DFT results

## TcH$_{8}$As$_{4}$O$_{16}$ (space group P$\bar{1}$)
HSE06+D3 results
theoretical band gap E$_{g}$: 3.40 eV

## Au3NbTe4 (space group P-3m1)
HSE06 hybrid DFT results
theoretical band gap E$_{g}$: 0.00 eV

## SrThOs$_{4}$B$_{4}$ (space group F222)
r2SCAN meta-GGA results
theoretical band gap E$_{g}$: 0.00 eV

## Be$_{5}$PoTe$_{4}$ (space group I$\bar{4}$)
HSE06 hybrid DFT results
theoretical band gap E$_{g}$: 2.53 eV

## Zn$_{2}$SnSi$_{2}$As$_{2}$Se (space group P$\bar{4}$m2)
r2SCAN meta-GGA results
remark: without spin-orbit coupling
theoretical band gap E$_{g}$: 0.00 eV

## Rb$_{4}$CuCdSnSb (space group Pmma)
HSE06 hybrid DFT results
theoretical band gap E$_{g}$: 0.74 eV

## RbLiNb2Se4 (space group P-3m1)
TASK results
theoretical band gap E$_{g}$: 1.05 eV

## Ga$_{3}$SiAsTeSe$_{2}$ (space group P3m1)
DD-r2SCANH with spin-orbit coupling results
theoretical band gap E$_{g}$: 1.14 eV

## Sr$_{3}$Ga$_{2}$P$_{4}$ (space group C2/c)
G0W0 with spin-orbit coupling results
theoretical band gap E$_{g}$: 2.04 eV

## Na$_{2}$GeS$_{3}$ (space group Cmc2$_{1}$)
G0W0 with spin-orbit coupling results
theoretical band gap E$_{g}$: 4.45 eV

## Rb2WO2F4 (space group Ama2)
r2SCAN meta-GGA results
theoretical band gap E$_{g}$: 4.58 eV

## ThBeAs$_{2}$ (space group P2$_{1}$/c)
HSE06 hybrid DFT results
theoretical band gap E$_{g}$: 0.25 eV

## Cs$_{3}$Ga$_{2}$(AsO$_{4}$)$_{3}$ (space group Cm)
r2SCAN meta-GGA results
theoretical band gap E$_{g}$: 3.64 eV

## CuTa$_{3}$O$_{8}$ (space group P$\bar{6}$2m)
r2SCAN meta-GGA results
theoretical band gap E$_{g}$: 1.16 eV

## Cs$_{2}$CuP (space group Cmcm)
r2SCAN meta-GGA results
theoretical band gap E$_{g}$: 1.08 eV

## Cu$_{2}$SiTe$_{3}$ (space group Cmc2$_{1}$)
HSE06 hybrid DFT results
theoretical band gap E$_{g}$: 1.05 eV

## Bi$_{3}$SbS$_{6}$ (space group P2$_{1}$)
HSE06 hybrid DFT results
theoretical band gap E$_{g}$: 1.59 eV

## beta-sodium disulfide
r2SCAN+rVV10 results
theoretical band gap E$_{g}$: 1.58 eV

## LiSm3SiS7 (space group P63)
HSE06 hybrid DFT results
remark: 4f levels left out
theoretical band gap E$_{g}$: 2.82 eV

## OsSiTe (space group P21/c)
r2SCAN+rVV10 results
theoretical band gap E$_{g}$: 0.74 eV

## CsCu2Br3 (space group Cmcm)
HSE06 hybrid DFT results
theoretical band gap E$_{g}$: 3.09 eV
measured: optical gap 3.89 eV (powder, photoluminescence excitation peak at room temperature)

## LiNb$_{3}$O$_{5}$F$_{6}$ (space group C2/c)
r2SCANh results
theoretical band gap E$_{g}$: 4.56 eV

## Cs$_{2}$HgSnSe$_{4}$ (space group I$\bar{4}$2m)
DD-r2SCANH with spin-orbit coupling results
theoretical band gap E$_{g}$: 2.79 eV

## magnesium cobalt sulfide (space group Fd$\bar{3}$m)
r2SCAN meta-GGA results
theoretical band gap E$_{g}$: 1.15 eV

## TlMg$_{2}$SbO$_{6}$ (space group R3)
evGW0 results
theoretical band gap E$_{g}$: 3.92 eV

## Pa$_{3}$Ir$_{3}$Sb$_{4}$ (space group I$\bar{4}$3d)
HSE06 hybrid DFT results
theoretical band gap E$_{g}$: 0.97 eV

## ThTeSe$_{2}$ (space group Cmcm)
HSE06 hybrid DFT results
theoretical band gap E$_{g}$: 0.00 eV

## Ti$_{3}$Fe$_{5}$ZnSn$_{3}$ (space group P3m1)
HSE06 hybrid DFT results
theoretical band gap E$_{g}$: 0.00 eV

## half-Heusler TaCoSn (space group F-43m)
r2SCAN+rVV10 results
theoretical band gap E$_{g}$: 1.21 eV

## thulium(III) telluride (space group Fddd)
HSE06 hybrid DFT results
remark: 4f levels left out
theoretical band gap E$_{g}$: 1.09 eV

## CaHfNi2Sb2 (space group P-4m2)
HSE06 hybrid DFT results
theoretical band gap E$_{g}$: 0.51 eV

## Sr2SnAsF3 (space group P3m1)
HSE06 hybrid DFT results
theoretical band gap E$_{g}$: 2.40 eV